First-principles data

compound & symmetry & case & functional & remark & result & observed \\
\hline
CoAu$_{2}$SnIn & P3m1, no. 156 & FM state & DFT-PBEsol & - & formation energy from the elements -0.03 eV per atom & - \\
AgHSe & Cc, no. 9 & - & WC & - & formation energy from the elements 0.01 eV per atom & - \\
NbIrCo & P6$_{3}$/mmc, no. 194 & - & SevenNet-l3i5 (machine-learned potential) & - & wavenumber of the lowest-lying optical phonon at the Brillouin zone centre (negative if imaginary) -36.82 cm-1 & - \\
Mg2ScPd9 & R-3m & at 12 GPa & PET-OMat-S (machine-learned potential) & - & average volume per atom 16.0 A^3/atom & - \\
CaPt3Si2 & P6/mmm & on the lattice of CaNi3Si2 & DFT-PBEsol & - & K$_{0}$ 413 GPa & - \\
MoCuAl$_{2}$ & P4/mmm, no. 123 & - & PET-MAD-S 1.6 (machine-learned potential) & - & average volume per atom 13.8 A^3/atom & - \\
B2AsBi & R3m & +2% uniaxial strain along [11-20] & M08-HX & - & theoretical E$_{g}$ (direct) 2.695 eV & - \\
CS$_{2}$ (carbon disulfide) & Pnma, no. 62 & pressurized to 0.5 GPa & rVV10 & without LO-TO splitting & highest optical phonon frequency at Γ 1500 cm-1 & CS2 (Cmce) at ambient pressure: highest zone-centre phonon 1530 cm⁻¹ (ATR infrared) \\
La$_{2}$Cu$_{3}$Sn$_{6}$ & I4mm, no. 107 & - & PET-OMat-S (machine-learned potential) & - & wavenumber of the lowest-lying optical phonon at the Brillouin zone centre (negative if imaginary) 16.78 cm-1 & - \\
ScHTeSe & Cmc21 & - & MACE-MPA-0+D3(BJ) (machine-learned potential) & doubtful: it relaxed to a cell whose proportions differ from the given one's by over 8% & average volume per atom 22.2 A^3/atom & - \\
ordered Cs$_{2}$Mg$_{0.5}$Cd$_{0.5}$Si & C2/m, no. 12 & - & DFT-r2SCAN & - & formation energy from the elements -0.04 eV per atom & - \\
Ti4Co3 & R-3 & - & DFT-PBEsol & - & electronic density of states near the Fermi level (within about 0.4 eV) 1.168 states/eV per atom; spin polarization ratio near the Fermi energy 7.22 %; maximum atom-resolved spin moment 0.484 μ_B & - \\
germanium-III & - & under biaxial strain of +1.5% in the (100) plane & DFT-r2SCAN & - & median photon energy of the optical transitions 2.442 eV; strain energy 3.885 meV/atom; average in-plane stress (σ$_{xx}$ + σ$_{yy}$)/2 (tensile > 0) 2.202 GPa & - \\
V$_{6}$MoFe & Pm$\bar{3}$, no. 200 & - & LAK & - & electronic density of states near the Fermi level (within about 0.2 eV) 0.976 states/eV per atom & - \\
Lu$_{4}$Sb$_{2}$BiAs & R3m, no. 160 & R3m ordering, 30% unlike pairs & PET-OMAD-S (machine-learned potential) & doubtful: it relaxed to a cell whose proportions differ from the given one's by over 8% & formation energy from the elements -0.91 eV per atom & - \\
ZrFe$_{2}$Sb & P6$_{3}$/mmc, no. 194 & - & DFT-HSE06 & not the ground state & average volume per atom 17.4 A^3/atom & - \\